Benchmark for Nd3FeGaSe7 (P63)

### Lattice constant c
| source | value | notes |
|---|---|---|
| PBE | 6.526 Å | calculated |
| lab | 6.406 Å | powder XRD |
| lab | 6.408 Å | X-ray diffraction |

### Lattice constant a
| source | value | notes |
|---|---|---|
| PBE | 10.32 Å | calculated |
| lab | 10.223 Å | powder XRD |
| lab | 10.245 Å | 293 K, diffraction |

### Volume
| source | value | notes |
|---|---|---|
| r2SCAN | 24.97 Å³/atom | calculated |
| PBE | 25.1 Å³/atom | calculated |
| lab | 24.27 Å³/atom | 293 K, diffraction |